First-principles data

[r2SCAN] YZnAsO [R-3m]: calculated band gap = 1.13 eV [experimental value: YZnAsO (P4/nmm): band gap = 1.9 eV (optical)]
[r2SCAN] ZnYPO [R3̄m, #166]: calculated band gap = 1.58 eV
[HSE06] MoK₆PO₆F₅ [P3m1, #156]: calculated band gap = 4.70 eV
[HSE06] anti-K2NiF4-type Ba₄Sb₂O: calculated band gap = 1.16 eV
[r2SCAN] BeMn₂Ti [Fm3̄m, #225]: calculated band gap = 0.00 eV
[r2SCAN] CoLaO₂F [P4/mmm, #123]: calculated band gap = 0.76 eV
[r2SCAN] Mn₈Na₂O₉ [I4̄m2, #119]: calculated band gap = 0.55 eV
[r2SCAN] AlBa₂F₇ [P4/nmm, #129]: calculated band gap = 6.31 eV
[PBE] Ba₂BO₃I [P4̄2₁m, #113]: calculated band gap = 2.88 eV
[HSE06] Ca9Sb4As2O2 [I4/m]: calculated band gap = 0.98 eV
[HSE06] BaLaO₄B [P4̄2₁m, #113]: calculated band gap = 4.12 eV
[PBE] Y2Mn2GaSi [P4mm]: calculated band gap = 0.00 eV
[r2SCAN] orthorhombic MnP [Pnma, #62]: calculated band gap = 0.00 eV [experimental value: band gap = 0 eV (a metal, no gap)]
[BEEF-vdW] Cr₂NdAsO [I4₁/amd, #141] (remark: 4f levels left out): calculated band gap = 0.15 eV
[r2SCAN+U] FeF3 [P-62c]: calculated band gap = 3.86 eV
[r2SCAN] AlOF [P4/mmm]: calculated band gap = 6.92 eV